Calculated properties

Task: estimate the r²SCAN result for Ag2Cs3I (space group P4/mmm, tetragonal).
Answer: calculated smallest direct gap 1.177 eV

Q: What does HSE06 give for a sheet of As5P (+0.75% biaxial strain in its plane)?
A: The calculated smallest direct gap is 0.919 eV.

Task: estimate the rVV10 result for C10H18 (space group P2_1/c, monoclinic) (at 0.5 GPa).
Answer: calculated smallest direct gap 6.094 eV

Task: estimate the EV93 result for ZrS3 (space group Cmcm, orthorhombic) (+1.5% uniaxial strain along [001], other dimensions held).
Answer: calculated smallest direct gap 1.392 eV
In experiments on unstrained ZrS3 (ZrSe3 type, P21/m), the smallest direct gap is 2.57 eV (single crystal, E perpendicular to b, optical absorption).

Q: What does HSE06 give for SnCdO3 (space group R-3c, rhombohedral)?
A: The calculated smallest direct gap is 2.465 eV and the median energy of the optical transitions is 9.876 eV.
In experiments on SnCdO3 (Pnma), the band gap is 3.0 eV (powder).

Task: estimate the evGW0@r2SCAN result for B1 KBr (+3% uniaxial strain along [111]).
Answer: calculated smallest direct gap 7.682 eV
Measurements on unstrained KBr (Fm-3m) find a band gap of 7.4 eV.

Task: estimate the HSE06 result for MgPb3Se4 (space group R-3m, rhombohedral).
Answer: calculated smallest direct gap 0.921 eV

Task: estimate the PBE0 result for Zr2TiS5Se (space group Cm, monoclinic).
Answer: calculated smallest direct gap 2.029 eV and median energy of the optical transitions 5.190 eV

Task: estimate the N12-SX result for GaHg2AgS4 (space group I-42m, tetragonal).
Answer: calculated smallest direct gap 1.156 eV

Q: What does optB88-vdW give for C8H10N2 (space group P2_1/c, monoclinic) (at 4 GPa)?
A: The calculated smallest direct gap is 5.689 eV.

Q: What does TASK give for HCl (space group Pnma, orthorhombic)?
A: The calculated smallest direct gap is 8.359 eV.

Task: estimate the HSE06 result for WScN3 (space group R3c, rhombohedral).
Answer: calculated smallest direct gap 2.551 eV

Q: What does HSE06 give for V2CaO6 (space group C2/m, monoclinic) (-0.5% uniaxial strain along [010])?
A: The calculated smallest direct gap is 4.640 eV, the energy relative to the unstrained cell is 0.205 meV/atom and the uniaxial stress, positive in tension is -0.759 GPa.

Task: estimate the evGW0@r2SCAN result for Al3Ga5Te3Se5 (space group P3m1, trigonal) (at 2 GPa).
Answer: calculated smallest direct gap 1.874 eV

Task: estimate the BEEF-vdW result for GeSi5 (space group P2/c, monoclinic) (+1% biaxial strain in the (001) plane).
Answer: calculated smallest direct gap 0.579 eV

Q: What does HSE06 give for Hf2Sr3Se7 (space group I4/mmm, tetragonal) (on the lattice of Ba3Hf2Se7)?
A: The calculated smallest direct gap is 1.446 eV.

Q: What does HSE06 give for Be2SSe (space group I-42d, tetragonal) (-2% biaxial strain in the (100) plane)?
A: The calculated smallest direct gap is 3.476 eV, the hole mass (harmonic mean over directions) is 0.454 m_e, the energy relative to the unstrained cell is 6.875 meV/atom and the mean in-plane stress, positive in tension is -3.559 GPa.

Q: What does HSE12s give for Sc2Mg2O5 (space group P6_3/mmc, hexagonal)?
A: The calculated smallest direct gap is 5.487 eV and the hole mass (harmonic mean over directions) is 1.591 m_e.

Task: estimate the r2SCAN0 result for ZrSrTeO6 (space group P312, trigonal).
Answer: calculated smallest direct gap 5.939 eV

Task: estimate the PBEsol result for TiAlLaO5 (space group C2/c, monoclinic) (-3% biaxial strain in the (001) plane).
Answer: calculated smallest direct gap 3.457 eV

Task: estimate the HSE06 result for Sn3Mg3Se2Te4 (space group C2/m, monoclinic).
Answer: calculated smallest direct gap 0.807 eV

Task: estimate the PBEsol result for In2GeF6 (space group C2/m, monoclinic).
Answer: calculated smallest direct gap 2.751 eV

Task: estimate the HSE06 result for InAlLa2O6 (space group R-3, rhombohedral).
Answer: calculated smallest direct gap 6.054 eV

Q: What does optB88-vdW give for C8H6Te2 (space group P2_1/c, monoclinic)?
A: The calculated smallest direct gap is 2.075 eV.